First-principles data

compound  symmetry  system  measured  method  remark  result
cubic plumbous oxide  Fm-3m  -  PbO (P4/nmm): volume = 19.63 Å³/atom (78 K, diffraction)  DFT-LDA  -  V/N 16.8 Å^3/atom
monoclinic Hg4TeSSe2  Pm  -  -  GGA-PBEsol  -  crystal density 7.900 g/cm³; average nearest-neighbor distance ⟨dNN⟩ 2.618 Å; cell parameter a 7.146 Å; lattice parameter b 4.362 Å; c lattice constant 7.553 Å; β (conventional cell) 90.02 degrees
beta-cristobalite silicon(IV) oxide  I-42d  biaxial ε∥ = +0.5%, (001) plane  unstrained SiO2 (phase not stated): band gap = 9.0 eV (indirect)  PW91  -  calculated Eg 5.74 eV
tetragonal cobaltous fluoride  P42/mnm  -  a = 4.71, c = 3.169 Å (tetragonal), density = 4.46 g/cm³ (tetragonal)  GGA-PBEsol  -  cell parameter a 4.608 Å; c lattice constant 3.187 Å; crystal density 4.757 g/cm³; average nearest-neighbor distance ⟨dNN⟩ 1.977 Å; shortest Co nearest-neighbour distance 1.977 Å; longest Co–neighbour distance in the first coordination sphere 2.045 Å
orthorhombic AlInCdO4  Imma  -  -  GGA-PBE  -  CBM effective mass 0.22 m_0
MgAg3  P63/mmc  -  MgAg3 (Pm-3m): volume = 17.34 Å³/atom (diffraction)  r2SCAN+SOC  -  V/N 17.4 Å^3/atom
orthorhombic InSc4YN6  Amm2  biaxial ε∥ = -1.2%, (001) plane  -  r²SCAN  -  strain energy 2.925 meV per atom; avg. in-plane stress (+ = tension) -2.621 GPa
orthorhombic Al2Zn3Ge3N8  Cmm2  pressure: 7.5 GPa  -  PBE+D3  doubtful: the gap is so narrow that the bands may be crossed or inverted  calculated min. direct gap 0.443 eV